First-principles data

1. Ba₃Cu₂O₅S₂Sc₂ (space group I4/mmm, No. 139), -1.5% uniaxial strain along [001]: r2SCAN+D3(BJ)-ATM energy relative to the unstrained cell 0.874 meV/atom, uniaxial stress, positive in tension -1.143 GPa
2. WMoS4 (space group P-6m2): HSE06+D3(BJ) calculated band gap 1.24 eV; vs lab value: WMoS4 (alloy, P63/mmc): band gap = 1.4 eV (photoluminescence at ambient conditions)
3. InN₄Sc₃ (space group Pmmm, No. 47), +2.4% biaxial strain in the (010) plane: HSE12 calculated band gap 2.09 eV
4. Sc3Ni2Cd (space group P4/mmm): BLYP (remark: without LO-TO splitting) highest zone-center phonon 249 cm⁻¹
5. AuNiZn₄ (space group P4/mmm, No. 123): DFT-PBEsol volume 13.5 Å³ per atom
6. skippenite (Bi2Se2Te) (space group R-3m), at 6 GPa: rev-vdW-DF2 calculated smallest direct gap 0.457 eV; vs lab value: Bi2Se2Te (alloy, R-3m) at ambient pressure: band gap = 0.25 eV (ARPES at 10-80 K)
7. Ga5Al3Sb4As4 (space group Amm2): DFT-r2SCAN (remark: without LO-TO splitting) highest zone-center phonon 348 cm⁻¹
8. Pb2MnO2Cl2 (space group I4/mmm): PBEsol+SOC magnetic moment 0.68 μB per atom